Ag1 Cu1 (P4/mmm)
functional: EAM (force field)
remark: without LO-TO splitting
ω_max(Γ): 209 cm^-1

Co3 Fe1 Ni4 (P2/m)
functional: SevenNet-0 (machine-learned potential)
remark: without LO-TO splitting
ω_max(Γ): 287 cm^-1

C2 Hf1 Ta1 (P4/mmm)
functional: DFT (PBE)
remark: without LO-TO splitting
ω_max(Γ): 628 cm^-1

InOCl, sheet, -1.2% biaxial strain in its plane
functional: optB88-vdW
remark: without LO-TO splitting
ω_max(Γ): 648 cm^-1

omega-Zr (P6/mmm)
functional: rev-vdW-DF2
remark: without LO-TO splitting
ω_max(Γ): 144 cm^-1

rock-salt InN (Fm-3m), at the lattice parameters of HfN
functional: SevenNet-l3i5 (machine-learned potential)
remark: without LO-TO splitting
ω_max(Γ): 378 cm^-1
observed: InN (F-43m): highest zone-centre phonon = 457 cm⁻¹ (film, Raman scattering)

rock-salt NbC, -4.5% equibiaxial strain in (111), other strain components zero
functional: DFT (PBEsol)
remark: without LO-TO splitting
ω_max(Γ): 640 cm^-1
observed: unstrained NbC (Fm-3m): zone-centre TO phonon = 17 THz (zone-centre optical mode, TO and LO not distinguished)

Cr1 Ni1 O3 (R3)
functional: PET-OMat-S (machine-learned potential)
remark: doubtful; without LO-TO splitting
ω_max(Γ): 571 cm^-1

Ag1 Li1 O4 S1 (P6₃)
functional: MACE-MPA-0 (machine-learned potential)
remark: without LO-TO splitting
ω_max(Γ): 1123 cm^-1

chalcopyrite CdGeAs₂, +1.5% equibiaxial strain in (001), other strain components zero
functional: MACE-MPA-0 (machine-learned potential)
remark: without LO-TO splitting
ω_max(Γ): 219 cm^-1
observed: unstrained CdGeAs2 (I-42d): highest zone-centre phonon = 273.7 cm⁻¹ (room-temperature micro-Raman)

C1 In2 O1 (P-6m2)
functional: DFT (PBEsol)
remark: without LO-TO splitting
ω_max(Γ): 456 cm^-1

Sc2InN3 (I4/mmm), -1% biaxial strain in the (001) plane
functional: PET-MAD-S 1.6 (machine-learned potential)
remark: without LO-TO splitting
ω_max(Γ): 572 cm^-1

CsTlI2 (P4/mmm)
functional: MACE-MPA-0 (machine-learned potential)
remark: without LO-TO splitting
ω_max(Γ): 75 cm^-1

GaBP2 (P-4m2)
functional: MACE-MPA-0 (machine-learned potential)
remark: without LO-TO splitting
ω_max(Γ): 492 cm^-1

C4 Ge3 Si1 (P-43m), +3% equibiaxial strain in (111), other strain components zero
functional: DFT (PBEsol)
remark: without LO-TO splitting
ω_max(Γ): 733 cm^-1

Cd5 S3 Se3 Zn1 (P3m1)
functional: PET-OMat-S (machine-learned potential)
remark: without LO-TO splitting
ω_max(Γ): 297 cm^-1